Computed values

Task: estimate the PET-MAD-S 1.6 (machine-learned potential) result for Al$_5$InN$_6$ (space group No. 156) (sheared by +1.8% between the [1$\bar{1}$00] and [11$\bar{2}$0] axes).
Answer: total energy per atom referenced to zero strain 1.261 meV per atom and shear stress τ 2.004 GPa

Measurements on unstrained NiCsCl3 (P63/mmc) find a volume of 25.93 Å³/atom (100 K, diffraction).
Task: estimate the vdW-DF-cx result for NiCsCl$_3$ (space group No. 194) (uniaxial [0001] strain of +1.2%).
Answer: volume 26 Å³/atom

Task: estimate the DFT (PBEsol) result for Na$_2$Sb$_2$TeSe$_3$ (space group No. 6) (remark: doubtful).
Answer: static ε$_r$ 59

Q: What does DFT (PBEsol) give for Cu$_5$Ni$_2$ (space group No. 12) ((001)-plane biaxial strain: +1.2%)?
A: The longest Cu bond length in the first coordination shell is 2.548 Å and the (001) out-of-plane strain is -1.405 %.